According to PBE, the (110) surface of zinc-blende InP (F-43m) (6.3 Å film) has an EA of 4.49 eV. In the lab, the (110) surface of InP (F-43m) shows an electron affinity of 4.4 eV ((110) face, derived from the photoelectric threshold).